Simulation summary

* Pd₂PtAl₆ in I4/mcm, No. 140: r²SCAN bulk modulus K 129 GPa
* Sm₂O₃ in P-3m1, No. 164: r²SCAN bulk modulus K 144 GPa [experiment: Sm2O3 (C2/m): bulk modulus 125 GPa (polycrystal, fit of published Young's and shear moduli to zero porosity and 0 degC)]
* BiGaO₄ in Cmmm, No. 65: r²SCAN bulk modulus K 181 GPa
* CaNiGe₂ in Cmcm, No. 63: r²SCAN bulk modulus K 85 GPa